wurtzite gallium(III) phosphide, (10$\bar{1}$0) surface, 10.1 Å film by HSE06@PBE -> computed minimum vertical band gap 2.236 eV [experiment: GaP (P63mc): band gap 2.19 eV (nanostructure, film, 10 K, photoluminescence excitation)]
orthorhombic silicon dioxide [Pna2$_{1}$], (010) surface, 10.6 Å film by MACE-MPA-0+D3(BJ) (machine-learned potential) -> surface formation energy 2.03 J m-2 [experiment: SiO2 (amorphous): mean surface energy 0.259 J/m² (296 K, surface in air, HF solution calorimetry)]
rutile-type tungsten dioxide, (001) surface, 6.8 Å film by PBEsol -> work function Φ 4.14 eV [experiment: WO2 (P21/c): work function 4.95 eV]
tetragonal RuRhAl$_{2}$ [P4/mmm] by r2SCAN -> DOS near E$_{F}$ (about ±0.2 eV) 0.359 states/eV per atom, average band velocity magnitude at E$_{F}$ 6.164 10⁵ m/s
orthorhombic indium(I) bromide [Cmcm], two-dimensional structure, 3 layers by rev-vdW-DF2 -> computed bandgap 1.32 eV [experiment: InBr (Cmcm): band gap 2.13 eV (an indirect exciton gap, at 2 K, by wavelength-modulated absorption, on a single crystal)]
chalcostibite-type copper antimony diselenide, (010) surface, 6.1 Å film by PBE -> conduction band minimum below the vacuum level 4.20 eV [experiment: CuSbSe2 (Pnma): electron affinity 3.84 eV (hydrazine solution-processed film, from valence band edge plus gap)]
trigonal AuSb$_{2}$GaTe$_{5}$ [P3m1], point defect V$_{Te}^{0}$ (site 4 of 5), 36-atom cell by PBE -> DOS near E$_{F}$ (about ±0.4 eV) 0.454 states/eV per atom
cubic palladium diselenide, (001) surface, 9.4 Å film by r2SCAN (remark: doubtful: it includes the strain energy of another functional's geometry) -> surface formation energy 0.29 J m-2
trigonal Co$_{3}$AlFe$_{2}$ [P$\bar{3}$m1] by MS2 -> net magnetic moment μ 1.67 Bohr magnetons per atom
rhombohedral ZrVWC$_{2}$ [R3m], (11$\bar{2}$0) surface, 6.2 Å film by r2SCAN (remark: doubtful: it includes the strain energy of another functional's geometry) -> surface formation energy 2.96 J m-2
monoclinic CSi$_{7}$ [Cm], (010) surface, 3.6 Å film by PBEsol -> computed minimum vertical band gap 0.824 eV
hexagonal indium monotelluride [P6$_{3}$/mmc] by PBE+D3 (remark: doubtful: it includes the strain energy of another functional's geometry) -> ΔE$_{f}$ -0.34 eV/atom [experiment: InTe (I4/mcm): formation enthalpy -17.2 kcal/mol (298 K)]
orthorhombic MgScGe$_{2}$ [Amm2], (010) surface, 6.1 Å film by PBE (remark: doubtful: it includes the strain energy of another functional's geometry) -> surface formation energy 1.13 J m-2
orthorhombic Li$_{7}$Pb$_{2}$ [Cmmm], point defect V$_{Li}^{0}$ (site 1 of 6), 36-atom cell by r2SCAN -> DOS near E$_{F}$ (about ±0.4 eV) 0.176 states/eV per atom
tetragonal TiVMnFe [P4mm], (110) surface, 6.1 Å film by PBEsol (remark: doubtful) -> DOS near E$_{F}$ (about ±0.2 eV) 1.297 states/eV per atom
trigonal TiTaNbC$_{3}$ [P3m1] by PW91 -> ΔE$_{f}$ -0.77 eV/atom
rhombohedral CuIrO$_{3}$ [R$\bar{3}$c] by SevenNet-0 (machine-learned potential) -> Voigt–Reuss–Hill shear modulus 36.19 GPa, VRH-averaged elastic modulus E 102.9 GPa, elastic stiffness coefficient c$_{11}$ 312.5 GPa, elastic stiffness coefficient c$_{12}$ 248.8 GPa, elastic stiffness coefficient c$_{13}$ 190.4 GPa, elastic stiffness coefficient c$_{33}$ 210.8 GPa
trigonal Pb$_{3}$S$_{2}$Te [P$\bar{3}$m1], point defect As$_{Te}$, 1 in 4 by r2SCAN -> computed max. energy gap near E$_{F}$ 0.497 eV, computed HOMO-LUMO gap 0.000 eV
MgGeP2 [I-42d] by PBEsol -> largest normal-mode wavenumber at the simulation cell's Brillouin-zone center 381.2 cm⁻¹
monoclinic ordered NiGe$_{0.5}$Si$_{0.5}$ [P2$_{1}$/m], (001) surface, 5.7 Å film by PBEsol -> work function Φ 4.38 eV
anti-CdI2-type tantalum hemicarbide, point defect V$_{C}^{0}$, 27-atom cell by optB88-vdW -> DOS near E$_{F}$ (about ±0.4 eV) 0.408 states/eV per atom
monoclinic W$_{6}$Mo [C2/m], point defect V$_{W}^{0}$ (next to 1 Mo and 7 W), 28-atom cell, W-rich by PET-MAD-S 1.6 (machine-learned potential) -> formation energy 3.25 eV
tetragonal CuPN$_{2}$ [I$\bar{4}$2d] by HSE06 -> computed bandgap 3.33 eV
ScBiO2S [P-6m2], neutral Sc-on-Bi antisite, 30-atom cell, from the pure elements by PBEsol -> formation energy -5.47 eV